Simulation summary

SrZrN2 in R-3m by DFT-HSE06 → volume 14.4 Å³ per atom
ScThN3 in P4/mbm by DFT-r2SCAN → volume 13.3 Å³ per atom
VFeP in Pnma by DFT-r2SCAN → volume 11.3 Å³ per atom
LiRh8 in P-3m1, no spin by DFT-r2SCAN → volume 13.7 Å³ per atom
MnF3 (manganese trifluoride) in I4/m by r2SCAN+U → volume 13.8 Å³ per atom [experimental value: MnF3 (C2/c): volume = 12.55 Å³/atom (diffraction)]
Ta3ReOs2Si3 in Ima2 by DFT-PBE → volume 15.0 Å³ per atom
CuSbCl in P-3m1 by r2SCAN+rVV10 → volume 23.9 Å³ per atom
TiOF (titanium(III) oxyfluoride) in P21/c by r2SCAN+U → volume 10.7 Å³ per atom